First-principles data

crystal & symmetry & system & theory & result & expt. \\
\hline
orthorhombic Ce$_{2}$Ir$_{3}$Si$_{5}$ & #72 & - & r2SCAN & magnetization M 0.00 μB per atom & - \\
AgNbO3 & R3c & - & r2SCANh & calculated E$_{g}$ 3.29 eV & AgNbO3 (phase not stated): band gap = 2.7 eV \\
orthorhombic Ce$_{2}$Si$_{7}$ & #65 & - & the RPA on formation and cohesion (on PBEsol's orbitals) & E$_{f}$ (RPA) -0.32 eV atom⁻¹ & - \\
YCo2 & P4/nmm & - & PBE & mean atomic volume 17.5 Å3/atom & YCo2 (Fd-3m): volume = 15.65 Å³/atom (diffraction) \\
tetragonal Fe$_{2}$OBr & #123 & - & r2SCAN+rVV10 & crystal density 5.44 g/cm^3; energy above the lowest-energy combination of other phases 392 meV atom⁻¹; crystal binding energy relative to isolated atoms 4.15 eV atom⁻¹; total density of states (TDOS) at E$_{F}$ 0.24 per eV per atom & - \\
spinel Co$_{3}$O$_{4}$ & - & - & r2SCAN+U & shear modulus μ 89 GPa; elastic modulus 235 GPa & shear modulus = 83.7 GPa (polycrystal, 295 K, resonant ultrasound spectroscopy), Young's modulus = 219 GPa (polycrystal, 295 K, resonant ultrasound spectroscopy) \\
tetragonal MgI$_{2}$ & #122 & - & HSE06 & calculated E$_{g}$ 4.65 eV & - \\
NaPdPt & Cmcm & - & r2SCAN & magnetization M 0.00 μB per atom & - \\
orthorhombic InTaO$_{4}$ & #18 & - & r2SCAN & formation enthalpy -2.56 eV atom⁻¹ & - \\
rhombohedral K$_{2}$BaMo$_{2}$O$_{8}$ & #166 & - & r2SCAN & mean atomic volume 17.1 Å3/atom & - \\
LaMgIn & P-62m & (20-21) surface & r2SCAN & surface energy per unit area 0.98 J/m^2 & - \\
cubic YNiPdIn & #216 & - & r2SCAN & mean atomic volume 18.1 Å3/atom & - \\
orthorhombic SrNi$_{2}$Si & #59 & double counting: fixed, kelvin: 600 & PBEsol+DMFT at 600 K with a fixed double counting, paramagnetic & gap in the paramagnetic DMFT spectral function 0.0 eV; m*/m$_{band}$ (DMFT) 1.2; coefficient of the T-linear electronic heat capacity per formula unit in DMFT 4.1 mJ/(mol K²); largest long-lived local moment of the paramagnet along a single axis from dynamical mean-field theory 0.0 μB; largest DMFT instantaneous local moment m$_{inst}$ along the spin quantisation axis 0.94 μB & - \\
orthorhombic BaAg$_{2}$GeS$_{4}$ & #23 & - & r2SCAN & crystal density 4.81 g/cm^3; energy above the lowest-energy combination of other phases -35 meV atom⁻¹; crystal binding energy relative to isolated atoms 3.87 eV atom⁻¹ & BaAg2GeS4 (tetragonal, I-42m): density = 4.93 g/cm³ (calculated from X-ray cell) \\
BiAuTe2 & Pnma & - & HSE06 & calculated minimum vertical gap between the valence and conduction bands 1.22 eV & - \\
monoclinic Li$_{2}$NiPtO$_{4}$ & #10 & - & HSE06 & calculated minimum vertical gap between the valence and conduction bands 2.91 eV; crystal density 7.40 g/cm^3 & - \\
monoclinic TiSi$_{2}$O$_{6}$ & #5 & compare: mixture & PBEsol against the same mixture & PBEsol decomposition energy ΔE$_{decomp}$ (compound minus competing-phase mixture) 48 meV atom⁻¹ & - \\
Cu2Sb-type MnAlGe & P4/nmm & - & r2SCAN & maximum local magnetic moment 2.56 μB; J$_{s}$ 0.62 T; absolute value of the spin polarization at E$_{F}$ 45 %; lowest energy among non-FM spin configurations, referenced to FM 24.4 meV per magnetic atom & ordered moment = 1.7 μB (Cu2Sb type, for Mn, M(I) site), saturation magnetisation = 0.36 T \\
Tl6MgI10 & P-31c & - & HSE06 & calculated minimum vertical gap between the valence and conduction bands 1.74 eV & - \\
tetragonal PrOs$_{4}$Si$_{2}$ & #136 & - & PBE & formation enthalpy -0.41 eV atom⁻¹ & - \\
orthorhombic SrCdHf$_{2}$O$_{6}$ & #26 & - & G0W0 with spin-orbit coupling & calculated E$_{g}$ 4.88 eV & - \\
Cs3Au2Br & Cmcm & - & r2SCAN+rVV10 & magnetization M 0.00 μB per atom & - \\
orthorhombic BaSrSbO$_{3}$N & #44 & - & r2SCAN & shear modulus μ 66.1 GPa; elastic modulus 166 GPa & - \\
monoclinic LaPBr & #12 & - & r2SCAN+rVV10 & magnetization M 0.00 μB per atom & - \\